Simulation summary

1. Cu2Ga2Te3S (C2): PET-OMat-S (machine-learned potential) (remark: without LO-TO splitting) highest optical phonon frequency at Γ 277 cm^-1
2. Ir2Ni (P-3m1), +2% uniaxial strain along [11-20]: HISS average volume per atom 13 Å³ per atom
3. orthorhombic Li3Sc3Ag3AlGa2 (Imm2, orthorhombic): PBEsol vt (polycrystal) 2.976 km s⁻¹, Debye characteristic temperature from elastic data 388.8 K
4. monoclinic Na2In4I3Cl3 (C2, monoclinic): SCAN (remark: doubtful: it includes the strain energy of another functional's geometry) mixing energy relative to NaIn2I3 and NaIn2Cl3 in the Immm structure -13.35 meV atom⁻¹
5. Na2CaCl4 (C2/m): PBEsol (remark: doubtful) hole conductivity effective mass (directional harmonic mean) 3.580 m0
6. trigonal Pt9AlGa2 (P-3m1, trigonal): r2SCAN average volume per atom 15 Å³ per atom
7. monoclinic Na2H2ClF3 (Pm, monoclinic), under biaxial strain of +1.5% in the (001) plane: HSE06 lowest zone-center optical phonon frequency (negative if imaginary) 59.88 cm^-1
8. monoclinic Ca2Zn3CdGa2Al2 (C2, monoclinic): PET-OMat-S (machine-learned potential) G_VRH 27.85 GPa, VRH Young's modulus 71.01 GPa, maximum zone-centre vibrational frequency of the computational cell 263.0 cm^-1, mixing energy relative to CaZn2GaAl and CaCd2GaAl in the Imm2 structure 11.46 meV atom⁻¹, VRH Poisson's ratio 0.275, polycrystalline longitudinal sound velocity 4.355 km s⁻¹
9. MgBe5S2Te4 (P3m1): MACE-MPA-0 (machine-learned potential) bulk modulus B0 56 GPa
10. monoclinic Ga4Te3SSe2 (Cm, monoclinic): r2SCAN enthalpy of formation -0.5 eV/atom
11. monoclinic ordered In2Se2.5S0.5 (Cm, monoclinic), uniaxially strained by -1.2% along [010]: r2SCAN+D3(BJ) unit-cell edge length a 18.98 Å, b-axis lattice constant 3.862 Å, c-axis lattice parameter 6.952 Å, mass per unit volume 5.810 g/cc, average nearest-neighbor distance ⟨dNN⟩ 2.611 Å, minimum first-shell distance around Se 2.618 Å
12. monoclinic CH4 (C2/c, monoclinic), pressurized to 4 GPa: r2SCAN+D3(BJ) calculated minimum direct band gap 8.729 eV
13. cubic Ba2TlTaO6 (Fm-3m, cubic): PBE0 average volume per atom 15 Å³ per atom
14. orthorhombic Zn4GaSn (Pmmm, orthorhombic): WC calculated band gap 0.0 eV
15. tetragonal Mg2ZnO3 (I4/mmm, tetragonal), uniaxially strained by +1.6% along [001]: HSE06 calculated band gap 4.1 eV
16. rhombohedral HfNbGe2 (R-3m, rhombohedral): TPSS average volume per atom 19 Å³ per atom
17. tetragonal TaAu (P4/nmm, tetragonal), uniaxially strained by +2.4% along [100], zero transverse strain: EAM (force field) (remark: without LO-TO splitting) highest optical phonon frequency at Γ 130 cm^-1
18. tetragonal SrCuAsF (P4/nmm, tetragonal), +3.38% shear deformation between [100] and [001]: SevenNet-0 (machine-learned potential) lowest zone-center optical phonon frequency (negative if imaginary) 57.00 cm^-1
19. Ti2S (P63/mmc): PET-OMAD-S (machine-learned potential) average volume per atom 15 Å³ per atom; vs lab value: Ti2S (Pnnm): volume 14.72 Å³/atom (diffraction)
20. orthorhombic HfO2 (Pca2_1, orthorhombic), uniaxially strained by -1.5% along [001]: GLLB-SC calculated band gap 7.5 eV; vs lab value: unstrained HfO2 (phase not stated): band gap 5.68 eV (approximate value)
21. trigonal BaMnWO6 (P312, trigonal), uniaxially strained by -2% along [11-20]: CHGNet 0.3.0 (machine-learned potential) strain-induced change in total energy 1.494 meV atom⁻¹, uniaxial stress (tension positive) -1.514 GPa
22. tetragonal LaCoAl5 (P4/mmm, tetragonal), pressurized to 4.5 GPa: PBEsol DOS near EF (about ±0.2 eV) 0.267 states/eV per atom
23. monoclinic Be2Mg2Se3S (Cm, monoclinic): WC calculated minimum direct band gap 2.702 eV
24. orthorhombic WCoCu (Imm2, orthorhombic): HSE06 average volume per atom 12 Å³ per atom